SrYCuS3 (P2_1/m, No. 11), V_{Y}[0] defect, cell size N_atoms = 36 | DFT (r2SCAN) | mean radial shift ⟨Δr⟩ of the defect's first neighbours (negative if inward): 0.153 Å | largest host-atom relaxation distance: 0.323 Å
Ag2CuSn (P4/mmm, No. 123), Mn_{Cu} defect, 1 out of 8 | DFT (r2SCAN) | substitution energy: -0.30 eV
Mg5Cu (10-10) surface (P-62m, No. 189), d_slab = 9.2 Å | hybrid DFT (HSE06) | calculated bandgap: 0.00 eV
CaAg2S2 (P-3m1), (11-20) surface, 4.1 Å film | hybrid DFT (HSE06) | EA: 3.10 eV
Mg3ZnSi4N8 (C2, No. 5) | hybrid DFT (HSE06) | calculated bandgap: 4.57 eV
KThCuS3 (Cmcm), neutral Cu-on-S antisite (5-fold site), 36-atom cell, from the pure elements | DFT (r2SCAN) | formation enthalpy: 5.24 eV
K2NaCrF6 (Fm-3m) | DFT (PBEsol) | volume per atom: 14.1 A^3/atom [lab value: volume = 14.17 Å³/atom (293 K, diffraction)]
Li2PbS2Se (Cmc2_1, No. 36) | TM | calculated bandgap: 1.48 eV